Task: estimate the PET-OMAD-S (machine-learned potential) result for orthorhombic N2VW [Pmm2, No. 25].
Answer: atomic volume 9.3 Å3/atom

Task: estimate the PET-MAD-S 1.6 (machine-learned potential) result for In5GaAs6 [C222].
Answer: atomic volume 27.4 Å3/atom

Task: estimate the r2SCAN+D3(BJ) result for trigonal S2Se4Sn2Zr [P3m1, No. 156] (uniaxially strained by +2.4% along [0001]).
Answer: atomic volume 25.5 Å3/atom

In the lab, Zn2GeO4 (R-3) shows a volume of 13.41 Å³/atom (diffraction).
Task: estimate the MACE-MPA-0 (machine-learned potential) result for cubic spinel Zn2GeO4 [Fd-3m].
Answer: atomic volume 10.9 Å3/atom

Task: estimate the PET-MAD-S 1.6 (machine-learned potential) result for Y3AlN4 [R-3m].
Answer: atomic volume 13.1 Å3/atom

Q: What does PET-OMAD-S (machine-learned potential) give for Na2InSbI6 [R3]?
A: The atomic volume is 39.8 Å3/atom.

Q: What does r2SCAN give for tetragonal CaCu2GaSi [I4mm, No. 107]?
A: The atomic volume is 16.8 Å3/atom.

Task: estimate the r2SCAN result for rhombohedral FeKLu2O6 [R-3, No. 148].
Answer: atomic volume 13.7 Å3/atom